Calculated properties

crystal & symmetry & system & expt. & functional & remark & average volume per atom [Å3/atom] \\
\hline
CaZnCdWO6 & R3 & - & - & MACE-MPA-0 (machine-learned potential) & - & 13.2 \\
Al$_2$As$_2$ORb$_2$ & C2/m, monoclinic & - & - & LAK & - & 24.6 \\
ilmenite CdO$_3$Sn & - & - & - & r2SCAN & - & 13.0 \\
Sb$_2$Se$_2$Te & R$\bar{3}$m, rhombohedral & -1% uniaxial strain along [0001] & unstrained Sb2Se2Te (R3m): volume 28.79 Å³/atom (diffraction) & rVV10 & - & 29.9 \\
intermetallic PdTi & Pm$\bar{3}$m, cubic & at 16 GPa & PdTi (Pm-3m) at ambient pressure: volume 16.08 Å³/atom (diffraction) & r2SCAN & - & 14.5 \\
lead magnesium tin selenide Pb$_3$MgSnSe$_5$ & R3m, rhombohedral & - & - & PBEsol & - & 26.4 \\
cyclododecasulfur (S) & - & +2.4% biaxial strain in the (010) plane & unstrained S (Pnnm): volume 26.05 Å³/atom (diffraction) & rev-vdW-DF2 & - & 26.3 \\
BaMg2Si2O7 & C2/c & +4.5% biaxial strain in the (001) plane & unstrained BaMg2Si2O7 (C2/c): volume 13.19 Å³/atom (diffraction) & HSE06 & doubtful & 14.1 \\
manganese iron silicide MnFe$_2$Si$_3$ & Cmmm, orthorhombic & - & - & LDA & - & 12.5 \\
manganese iron magnesium nitride MnFe$_2$MgN & P4/mmm, tetragonal & -1% biaxial strain in the (001) plane & - & MACE-MPA-0 (machine-learned potential) & - & 11.3 \\
ZnLa2PbO6 & R-3 & - & - & MACE-MPA-0 (machine-learned potential) & - & 14.2 \\
TiNi3 & I4/mmm & - & TiNi3 (P63/mmc): volume 11.67 Å³/atom (diffraction) & MEAM (force field) & - & 12.0 \\
zinc gallium aluminum oxide Zn$_2$Ga$_3$AlO$_8$ & R$\bar{3}$m, rhombohedral & - & - & MACE-MPA-0+D3(BJ) (machine-learned potential) & - & 10.4 \\
GeS$_3$Sr & Pm$\bar{3}$m, cubic & - & - & LDA & - & 20.9 \\
Bi8Te3 & R-3m & -2% uniaxial strain along [0001] & - & GFN1-xTB (tight binding) & - & 32.2 \\
B7N2P3As2 & R3m & - & - & PBEsol & - & 10.6 \\